DFT results

Calculations on ZnTe (zinc telluride) (-0.8% isotropic strain within the (001) plane) with Stillinger-Weber (force field) (remark: without LO-TO splitting) yield a highest Γ-point phonon frequency of 282 cm^-1. When unstrained ZnTe (zinc blende, F-43m) is measured, the highest zone-centre phonon is 177 cm⁻¹ (single crystal, 300 K, off-resonance Raman).

Calculations on cubic SbTi3 with PET-OMAD-S (machine-learned potential) (remark: without LO-TO splitting) yield a highest Γ-point phonon frequency of 273 cm^-1.

Calculations on Cu6PtRh (P-6m2, no. 187) with MACE-MPA-0 (machine-learned potential) (remark: without LO-TO splitting) yield a highest Γ-point phonon frequency of 232 cm^-1.

Calculations on As3GaIn2 (I-4m2, no. 119) with PET-OMAD-S (machine-learned potential) (remark: without LO-TO splitting) yield a highest Γ-point phonon frequency of 235 cm^-1.